PET-OMat-S (machine-learned potential) predicts that L12 NbIr₃ (at a pressure of 7.5 GPa) has an atomic volume of 14.8 A^3/atom. As measured, NbIr3 (Pm-3m) at ambient pressure has a volume of 14.75 Å³/atom (diffraction).

PBE+U gives Sr₃MnFeO₆ (R3̄c, rhombohedral) an E_f of -2.58 eV per atom.

PBEsol+D3(BJ) predicts that BC₂N (P222₁, orthorhombic) has an orientationally averaged electronic relative permittivity εr,∞ of 5.682.

r2SCAN+D3(BJ) predicts that W₃NbS₇Se (P3m1, trigonal) has an a-axis length of 3.223 Å, a c-axis length of 24.79 Å, a mass density of 7.058 g/cc, an average nearest-neighbor distance of 2.431 Å, a minimum first-shell distance around S of 2.407 Å and a maximum first-shell S–neighbour separation r_max of 2.446 Å.

r²SCAN predicts that ZnGeTi₂O₆ (R3, rhombohedral) has a calculated band-gap energy of 1.63 eV.

GGA-PBE gives Hf₄NbN₅ (I4/mmm, tetragonal) (under biaxial strain of +1.2% in the (100) plane) (remark: doubtful) a D(E) averaged from about 0.2 eV below to about 0.2 eV above EF of 0.342 states/eV per atom.

optB86b-vdW predicts that cubic perovskite GeTiO₃ has an atomic volume of 11.6 A^3/atom.

SevenNet-l3i5 (machine-learned potential) gives SrSnHf₂O₆ (P4/mmm, tetragonal) a bulk modulus B0 of 164 GPa.

PET-OMat-S (machine-learned potential) gives W₃Ni (Pm3̄m, cubic) a Voigt–Reuss–Hill shear modulus of 62.99 GPa, an E_VRH of 175.9 GPa, an elastic stiffness constant C11 of 300.9 GPa, an elastic stiffness constant C12 of 273.0 GPa, an elastic stiffness constant C44 of 149.6 GPa and a ν (Hill average) of 0.396.

r²SCAN gives forsterite (Mg2SiO4) (Pnma) (-0.8% uniaxial strain along [100]) an a-axis length of 10.08 Å, a b-axis lattice constant of 5.974 Å, a c-axis length of 4.753 Å, a mass density of 3.265 g/cc, an average nearest-neighbor distance of 1.753 Å and a minimum first-shell distance around Si of 1.617 Å. As measured, Mg2SiO4 (Pnma) has a = 10.208, b = 5.985, c = 4.753 Å (295 K, diffraction, on the paper's own axes). As measured, unstrained Mg2SiO4 (orthorhombic, Pnma) has a density of 3.21 g/cm³ (298 K).

MACE-MPA-0 (machine-learned potential) predicts that NiCu (Cmmm, orthorhombic) has an atomic volume of 11.5 A^3/atom.

GGA-PBEsol predicts that Ga₂AlN₃ (P3m1, trigonal) (P3m1 ordering, 33% unlike pairs) has a total energy with respect to the P3m1 configuration with 17% unlike-atom pairs of 1.265 meV atom⁻¹.